anti-PbCl2-type Cs$_{2}$Se; a calculation of effective masses (r2SCAN on HSE06+D3's structure, without spin-orbit coupling); avg. m$_{h}$* 2.07 mₑ; electron DOS mass 0.31 mₑ; minimum directional electron effective mass 0.31 mₑ; maximum directional electron effective mass 0.35 mₑ; vertical energy gap from the conduction band edge to the next band up 0.22 eV; DOS effective mass m$_{d}$* for holes 3.34 mₑ
Mg3In2N [P-3m1]; r²SCAN; resistivity ρ at 300 K 19.8 μΩ cm
ZnCr2Se4 [Fd-3m]; r2SCAN+rVV10; atomic volume 20.6 Å³ per atom
InBF4 [P213]; r²SCAN; atomic volume 16.9 Å³ per atom; vs lab value: InBF4 (Pnma): volume = 16.09 Å³/atom (diffraction)
B$_{2}$O$_{5}$Sr$_{2}$ [#15]; r²SCAN; volumetric mass density 4.80 g/cm^3; E$_{coh}$ 6.17 eV per atom
CrMoP$_{2}$ [#187]; r²SCAN; highest zone-centre vibrational wavenumber excluding the longitudinal-optical (LO) shift 379 1/cm; min. optical phonon freq. 212 1/cm; root mean square phonon frequency ω$_{rms}$ 271 1/cm
Ba2ThSnO6 [C2/m]; DD-r2SCANH with spin-orbit coupling; computed E$_{g}$ 6.59 eV
AlBeInTe$_{4}$ [#82]; r2SCAN+rVV10; E$_{f}$ -0.48 eV per atom
RbAu [Cmcm]; r2SCAN+rVV10; E$_{f}$ -0.26 eV per atom
GeI$_{2}$ [#62]; r2SCAN, of the electrons alone, at long wavelengths; double refraction 0.362; refractive index n 2.741
CaI$_{3}$K [#161]; r2SCAN+rVV10; hole effective mass in the heaviest direction 2.81 mₑ; splitting between the top two valence bands at the VBM 0.17 eV; closest approach in energy of the next band to the lowest conduction band in the vicinity of the CBM 0.04 eV; smallest energy separation to the next band among states near the valence band maximum 0.05 eV; splitting between the spin-up and spin-down conduction band minima 0.00 eV; depth of the highest opposite-spin valence state below the valence band maximum 0.00 eV
K2NiP [P-6m2]; r²SCAN; E$_{f}$ -0.36 eV per atom
RbAsTe2 [R-3m], temperature: 300; PET-OMAD, anharmonic (SCPH) (on a structure that the potential relaxed and DFT didn't); lowest static phonon frequency in the supercell at room temperature (SCPH, machine-learned potential) 25 1/cm; static ω of the softest cell-doubling phonon (T = 300 K, SCPH, ML potential) 25 1/cm; static SCPH frequency of the lowest zone-center optical mode (when polar) at room temperature using an MLIP 54 1/cm; SCPH anharmonicity score at room temperature computed with a machine-learned interatomic potential 0.42; F$_{vib}$(300 K, SCPH, MLIP) -75.8 meV/atom; dynamical stabilization temperature (SCPH, machine-learned potential) 0.0 K
AlB2-type ScB2 [P6/mmm]; r²SCAN; r2SCAN resistivity of a square wire of width 8 nm at room temperature 20.0 μΩ cm
NaAgO2 [Cmcm]; r2SCAN with independent particles and HSE06's gap, where absorption reaches 1 per μm (remark: by direct transitions alone, 0.79 eV above the indirect gap); photon energy at which the absorption coefficient reaches 1 μm⁻¹ 2.93 eV
Hf2Te3I [P3m1]; r2SCAN, for the best-conducting or the mean polarisation; photon energy for an interband contribution of 1 to the imaginary permittivity (light polarized along the best-conducting direction or polarization-averaged) 0.42 eV; lowest plasmon energy for the most conductive or the average polarisation 18.18 eV
orthorhombic AlCF4MgN2Na [Pnma, no. 62]; r²SCAN; E$_{f}$ -2.44 eV per atom
N$_{2}$NbSc [#194]; r²SCAN; atomic volume 10.8 Å³ per atom
Ba$_{5}$BiIn$_{5}$ [#187]; GGA-PBE; volumetric mass density 5.97 g/cm^3; energy relative to competing phases 34 meV/atom; E$_{coh}$ 2.69 eV per atom; DOS at the Fermi level 0.31 per eV per atom
Bi$_{2}$DyIO$_{4}$ [#123]; r²SCAN; volumetric mass density 8.65 g/cm^3; energy relative to competing phases -57 meV/atom
Br$_{4}$CdLu$_{2}$O$_{2}$ [#164]; HSE06; computed E$_{g}$ 4.45 eV
Sb$_{3}$SnZr$_{2}$ [#115]; GGA-PBEsol; PBEsol (∂P/∂T)_V at room temperature 3.07 MPa/K
Ti3Fe4Si [P4/mmm]; GGA-PBEsol; phonon contribution to the resistivity at room temperature along the best-conducting axis 15.08 μΩ cm; electrical resistivity anisotropy ratio (max/min) 1.24; phonon-limited electrical resistivity at 77 K from the Ziman formula 1.03 μΩ cm; phonon-limited TCR at room temperature 0.428 % per K; Drude relaxation time at room temperature 115.8 fs; plasma frequency (PBEsol) 1.62 eV
NaNb2O4Br3 [Cmm2], start: r²SCAN; G0W0 from r2SCAN; min. E$_{g}$^dir (G0W0, r2SCAN start) 3.10 eV; G₀W₀/r²SCAN gap difference E$_{g}$(direct) − E$_{g}$(fundamental) 0.05 eV